Simulation summary

Within r²SCAN, hexagonal Sc6NiGa2 [P-62m, no. 189] is found to have a lattice parameter a of 7.811 angstrom and a c-axis lattice parameter of 3.476 angstrom. Within r²SCAN, substitutional Cr on the Fe site in hexagonal ZrFe3B2 [P6/mmm, no. 191] (1 in 18) is found to have a lattice parameter a of 4.796 angstrom, a c-axis lattice parameter of 3.238 angstrom, a doped-site bond distance d_avg, averaged over the 4 nearest neighbours of 2.171 angstrom and a volume change per atom of 0.768 %. Substitutional Cl on the S site in monoclinic Zn4SSe2Te [Cm, no. 8] (1 in 4) was studied in r²SCAN, where its lattice parameter a equals 13.46 angstrom, its length of lattice vector b equals 4.105 angstrom, its c-axis lattice parameter equals 7.005 angstrom, its doped-site bond distance d_avg, averaged over the 4 nearest neighbours equals 2.610 angstrom and its volume change per atom equals 2.345 %. Within r²SCAN, orthorhombic AgCuSbS4 [Imma, no. 74] is found to have a lattice parameter a of 6.985 angstrom, a length of lattice vector b of 7.260 angstrom and a c-axis lattice parameter of 11.40 angstrom. YPt9Ga2 [P4/mmm] was studied in r²SCAN, where its lattice parameter a equals 3.990 angstrom and its c-axis lattice parameter equals 11.83 angstrom. Within HSE06, orthorhombic ordered Hg0.5Zn0.5S [Pmn2_1, no. 31] is found to have a lattice parameter a of 3.987 angstrom, a length of lattice vector b of 8.038 angstrom, a c-axis lattice parameter of 5.672 angstrom, a D_calc of 6.031 g/cm³, an avg. NN distance rNN of 2.397 angstrom and a minimum distance between any two atoms of 2.340 angstrom. N substituting for O (site 4 of 6) in CdZn2O3 [Pm] (4.17% N) was studied in r²SCAN, where its lattice parameter a equals 5.809 angstrom, its length of lattice vector b equals 3.295 angstrom, its c-axis lattice parameter equals 8.239 angstrom, its doped-site bond distance d_avg, averaged over the 4 nearest neighbours equals 2.070 angstrom and its volume change per atom equals 0.071 %. monoclinic Cs4Re6Se13 [C2/c, no. 15] was studied in r²SCAN, where its lattice parameter a equals 10.49 angstrom, its length of lattice vector b equals 17.97 angstrom, its c-axis lattice parameter equals 14.35 angstrom and its β angle of the conventional unit cell equals 101.0 degrees. Within r2SCAN+rVV10, substitutional Sc on the Bi site in tetradymite-type Bi2Se2Te (1 in 14) is found to have a lattice parameter a of 4.220 angstrom, a c-axis lattice parameter of 29.77 angstrom, a doped-site bond distance d_avg, averaged over the 6 nearest neighbours of 2.864 angstrom and a volume change per atom of -0.898 %. tetragonal Sc2AlN3 [I4/mmm, no. 139] was studied in HSE06, where its lattice parameter a equals 3.105 angstrom, its c-axis lattice parameter equals 12.97 angstrom, its D_calc equals 4.221 g/cm³, its avg. NN distance rNN equals 2.083 angstrom and its average distance between Al and its 6 nearest neighbours equals 2.151 angstrom. Cd substituting for Au (site 1 of 2) in La2Au3Ag [Fmmm] (1 in 18) was studied in r²SCAN, where its lattice parameter a equals 7.415 angstrom, its length of lattice vector b equals 9.522 angstrom, its c-axis lattice parameter equals 16.58 angstrom, its doped-site bond distance d_avg, averaged over the 3 nearest neighbours equals 2.725 angstrom and its volume change per atom equals 0.125 %. Within PBEsol, Zr substituting for Gd in GdCuO2 [P63/mmc] (1 in 8) is found to have a lattice parameter a of 3.571 angstrom, a c-axis lattice parameter of 11.17 angstrom, a doped-site bond distance d_avg, averaged over the 6 nearest neighbours of 2.156 angstrom and a volume change per atom of -1.756 %. Substitutional Al on the Sn site in tetragonal Pd9NiSn2 [P4/mmm, no. 123] (1 in 4) was studied in PBEsol (remark: doubtful), where its lattice parameter a equals 3.928 angstrom, its c-axis lattice parameter equals 11.49 angstrom, its doped-site bond distance d_avg, averaged over the 12 nearest neighbours equals 2.749 angstrom and its volume change per atom equals -1.465 %. Within r²SCAN, substitutional S on the Te site in monoclinic CuAlSeTe [Cc, no. 9] (1 in 10) is found to have a lattice parameter a of 8.172 angstrom, a length of lattice vector b of 8.172 angstrom, a c-axis lattice parameter of 6.997 angstrom, a doped-site bond distance d_avg, averaged over the 4 nearest neighbours of 2.322 angstrom and a volume change per atom of -1.926 %. Within r²SCAN, tetragonal CaPt2Ga2 [P4/nmm, no. 129] is found to have a lattice parameter a of 4.133 angstrom and a c-axis lattice parameter of 10.86 angstrom. MnFe2B [I-4] was studied in r²SCAN, where its lattice parameter a equals 8.644 angstrom, its c-axis lattice parameter equals 4.337 angstrom, its D_calc equals 7.274 g/cm³, its avg. NN distance rNN equals 2.149 angstrom and its minimum distance between any two atoms equals 2.138 angstrom. Within r2SCAN+rVV10, CrFCl2 [Immm] is found to have a lattice parameter a of 3.357 angstrom, a length of lattice vector b of 3.810 angstrom and a c-axis lattice parameter of 11.69 angstrom. tetragonal AuAgIn [I4mm, no. 107] was studied in r²SCAN, where its lattice parameter a equals 3.629 angstrom and its c-axis lattice parameter equals 8.744 angstrom. Within r²SCAN, substitutional Ti on the Nb site in Cr3Si-type Nb3Al (1 in 24) is found to have a lattice parameter a of 5.178 angstrom, a doped-site bond distance d_avg, averaged over the 14 nearest neighbours of 3.010 angstrom and a volume change per atom of -0.050 %. Substitutional Ag on the Cu site in monoclinic MgLaCu2Si2 [C2/m, no. 12] (1 in 8) was studied in r²SCAN, where its lattice parameter a equals 7.229 angstrom, its length of lattice vector b equals 4.173 angstrom, its c-axis lattice parameter equals 7.189 angstrom, its doped-site bond distance d_avg, averaged over the 7 nearest neighbours equals 2.668 angstrom and its volume change per atom equals 1.770 %. Within r²SCAN, Ni3Sn2Sb2 [Cm] is found to have a lattice parameter a of 12.20 angstrom, a length of lattice vector b of 4.042 angstrom, a c-axis lattice parameter of 5.275 angstrom, a D_calc of 8.612 g/cm³, an avg. NN distance rNN of 2.578 angstrom and a β angle of the conventional unit cell of 103.1 degrees. monoclinic ZrTi2SnSe8 [C2/m, no. 12] was studied in r2SCAN+D3(BJ), where its lattice parameter a equals 12.86 angstrom, its length of lattice vector b equals 7.378 angstrom and its c-axis lattice parameter equals 6.080 angstrom. hexagonal La3NiAlS7 [P6_3, no. 173] was studied in r²SCAN (remark: not the ground state), where its lattice parameter a equals 10.10 angstrom and its c-axis lattice parameter equals 6.188 angstrom. Substitutional Cd on the Li site in monoclinic RbLiMoO4 [Cc, no. 9] (1 in 4) was studied in r²SCAN, where its lattice parameter a equals 10.05 angstrom, its length of lattice vector b equals 5.694 angstrom, its c-axis lattice parameter equals 10.18 angstrom, its doped-site bond distance d_avg, averaged over the 4 nearest neighbours equals 2.310 angstrom and its volume change per atom equals 4.206 %. Within r²SCAN, Ga substituting for Mn in MnAl6 [Cmcm] (1 in 4) is found to have a lattice parameter a of 7.478 angstrom, a length of lattice vector b of 6.566 angstrom, a c-axis lattice parameter of 8.757 angstrom, a doped-site bond distance d_avg, averaged over the 10 nearest neighbours of 2.692 angstrom and a volume change per atom of 2.765 %. Within r2SCAN+rVV10, substitutional Ag on the Ta site (13-fold site) in tetragonal Ta2Se [P4/nmm, no. 129] (1 in 16) is found to have a lattice parameter a of 3.379 angstrom, a c-axis lattice parameter of 10.04 angstrom, a doped-site bond distance d_avg, averaged over the 13 nearest neighbours of 3.004 angstrom and a volume change per atom of 1.278 %. Within r²SCAN, substitutional Cd on the Al site in trigonal ZrRuAl [P31m, no. 157] (1 in 9) is found to have a lattice parameter a of 7.323 angstrom, a c-axis lattice parameter of 3.320 angstrom, a doped-site bond distance d_avg, averaged over the 4 nearest neighbours of 2.755 angstrom and a volume change per atom of 0.995 %. Within r²SCAN, substitutional Ge on the O site (site 3 of 9) in triclinic Ba2Ru7O18 [P-1, no. 2] (1 in 18) is found to have a lattice parameter a of 6.906 angstrom, a length of lattice vector b of 7.119 angstrom, a c-axis lattice parameter of 7.452 angstrom, a doped-site bond distance d_avg, averaged over the 3 nearest neighbours of 2.177 angstrom and a volume change per atom of 2.711 %. Within HSE06, Au substituting for Cu in Cu2ZnSiSe4 [Pmn21] (1 in 8) is found to have a lattice parameter a of 7.790 angstrom, a length of lattice vector b of 6.872 angstrom, a c-axis lattice parameter of 6.522 angstrom, a doped-site bond distance d_avg, averaged over the 4 nearest neighbours of 2.583 angstrom and a volume change per atom of 1.355 %. Substitutional Te on the Se site (next to 4 Mg) in orthorhombic Mg4PbSe5 [Imm2, no. 44] (5% Te) was studied in HSE06, where its lattice parameter a equals 4.281 angstrom, its length of lattice vector b equals 22.18 angstrom, its c-axis lattice parameter equals 6.106 angstrom, its doped-site bond distance d_avg, averaged over the 4 nearest neighbours equals 2.772 angstrom and its volume change per atom equals 1.277 %. Sc substituting for Ta (site 2 of 3) in ZrTaC2 [P3m1] (1 in 9) was studied in r²SCAN, where its lattice parameter a equals 3.240 angstrom, its c-axis lattice parameter equals 15.92 angstrom, its doped-site bond distance d_avg, averaged over the 6 nearest neighbours equals 2.299 angstrom and its volume change per atom equals 0.538 %. Within r²SCAN, monoclinic FeZn13 [C2/m, no. 12] is found to have a lattice parameter a of 10.61 angstrom, a length of lattice vector b of 7.483 angstrom, a c-axis lattice parameter of 4.999 angstrom and a β angle of the conventional unit cell of 100.9 degrees. As measured, it has a = 10.862, b = 7.608, c = 5.061 Å (X-ray diffraction, on the paper's own axes).